First-principles data

* CuAs2O4 (P42/mbc): r2SCAN+D4 bulk modulus B 42 GPa
* rock-salt YbAs: revPBE bulk modulus B 54 GPa; vs measured: bulk modulus = 85 GPa (295 K, synchrotron powder X-ray diffraction under pressure)
* chalcopyrite CuGaTe$_{2}$ (I-42d): RPBE bulk modulus B 41 GPa; vs measured: bulk modulus = 44 GPa (chalcopyrite)
* alpha-Ti: B3LYP bulk modulus B 121 GPa; vs measured: bulk modulus = 105.1 GPa (300 K)
* hedenbergite (CaFeSi$_{2}$O$_{6}$): BLYP bulk modulus B 95 GPa; vs measured: bulk modulus = 117 GPa (hedenbergite, single crystal, 298 K, X-ray diffraction)
* CeVO4 (I41/amd): LDA bulk modulus B 137 GPa; vs measured: bulk modulus = 125 GPa (zircon, powder, 300 K, high-pressure synchrotron XRD)
* orthorhombic BaMgF$_{4}$ (Cmc2$_{1}$): PET-MAD, Reuss's bound at 300 K, on a structure that the potential relaxed and DFT didn't bulk modulus B 57 GPa; vs measured: bulk modulus = 60.65 GPa (orthorhombic, 293 K, adiabatic, Hill average of single-crystal constants, ultrasonic pulse)
* calcite CaCO$_{3}$: PBE+D3 bulk modulus B 79 GPa; vs measured: bulk modulus = 76.8 GPa (calcite)
* rhombohedral Na$_{2}$Mg(CO$_{3}$)$_{2}$ (R-3): r2SCAN+D4 bulk modulus B 78 GPa; vs measured: bulk modulus = 71.1 GPa (single crystal, synchrotron single-crystal XRD in a diamond-anvil cell to 13.7 GPa)
* scheelite-type CaMoO$_{4}$ (I4$_{1}$/a): RPBE bulk modulus B 61 GPa; vs measured: bulk modulus = 83 GPa
* cubic Rh (Fm-3m): PBEsol, Reuss's bound at 300 K, on the crystal relaxed again in that bulk modulus B 283 GPa; vs measured: bulk modulus = 271 GPa (fcc)
* α-SnSe (Pnma): PBE, Reuss's bound, as under hydrostatic pressure bulk modulus B 22 GPa; vs measured: bulk modulus = 31.1 GPa (alpha-SnSe, GeS type, orthorhombic Pnma, synchrotron powder XRD in DAC)